GdLu3O6 (Ibca) / r²SCAN / theoretical band gap: 3.87 eV
IrSbSe (#31) / r²SCAN / theoretical least direct gap: 1.14 eV
Li2MoSiN4 (#82) / r²SCAN / net magnetic moment: 0.00 μB per atom
Pt3Al5Ge (#156) / isotropic Eliashberg theory in r2SCAN / superconducting temperature by isotropic Eliashberg theory in r2SCAN: 0.6 K
PbPtS (P213), temperature: 600, bands: hse06, carriers: holes, doping: 19 / r2SCAN's bands fitted to HSE06's (with spin-orbit coupling) / band gap of the bands used, in HSE06 with spin-orbit coupling: 0.31 eV
Os4AlSi3 (#123) / PBEsol / net magnetic moment: 0.00 μB per atom
Ca2(O2)F2 (#11) / r2SCAN+rVV10 / net magnetic moment: 0.00 μB per atom
CsRbZrTe3 (P21/c), temperature: 300 / Boltzmann equation in r2SCAN / mean lattice thermal conductivity in r2SCAN at 300 K: 0.42 W/(m K) / lattice thermal conductivity in its worst direction at 300 K by the Boltzmann equation in r2SCAN: 0.24 W/(m K) / ratio of the best direction's lattice thermal conductivity to the worst's at 300 K by the Boltzmann equation in r2SCAN: 3.25 / mean width of the phonons, as a share of their frequency, at 300 K by the Boltzmann equation in r2SCAN: 6.19 % / share of the lattice thermal conductivity that is tunnelling between modes at 300 K by the Boltzmann equation in r2SCAN: 28.96 %
CdSb2Se2S2 (#166), gap: G0W0, wavelength: 365, period: 100, width: 30, height: 150 / Meep, on r2SCAN+D4 with the gap of G0W0@r2SCAN / wire-grid extinction ratio at 365 nm: 54.3 dB / wire-grid transmittance at 365 nm: 57 %
C40 TaSi2 / r²SCAN / bulk modulus: 196 GPa [lab value: bulk modulus 192.5 GPa (295 K, resonant ultrasound spectroscopy)]
AlBS3 (#9) / r²SCAN / reflectance at 58.4 nm by TDDFT: 12.7 % / reflectance at 30.4 nm by TDDFT: 0.27 % / depth of absorption at 58.4 nm by TDDFT: 17.0 nm / depth of absorption at 30.4 nm by TDDFT: 237.8 nm
Ag2Hg5GeS8 (I-4m2), start: r²SCAN, carriers: electrons / G0W0@r2SCAN / electron mass by G0W0, in the lightest direction: 0.14 mₑ / electron mass by G0W0, in the heaviest direction: 0.15 mₑ / assured density-of-states mass of the electrons by G0W0: 0.13 mₑ / complexity factor of the electrons by G0W0: 0.9 / assured complexity factor of the electrons by G0W0: 0.9
ordered Ga0.25Al0.75N (#31), temperature: 300 / HSE06 / lattice thermal conductivity in its best direction at 300 K by the Boltzmann equation in HSE06: 127.09 W/(m K) / mean lattice thermal conductivity with one isotope of each element at 300 K by the Boltzmann equation in HSE06: 124.69 W/(m K) / share of the heat-carrying phonons' scattering that is by four-phonon collisions at 300 K by the Boltzmann equation in HSE06: 1.7 % / free path beyond which half of the heat is carried at 300 K by the Boltzmann equation in HSE06: 546.3 nm / lattice thermal conductivity along a at 300 K by the Boltzmann equation in HSE06: 121.34 W/(m K) / lattice thermal conductivity along b at 300 K by the Boltzmann equation in HSE06: 112.29 W/(m K)
ScCr2Nb3O12 (#13) / r²SCAN / shear modulus: 78 GPa / Young's modulus: 207 GPa
MgBi2 (#98) / HSE06 / theoretical band gap: 0.28 eV
Ti2O3 (#60), start: r²SCAN / DFT (r2SCAN) / band gap of the r2SCAN run from which G0W0 starts: 0.29 eV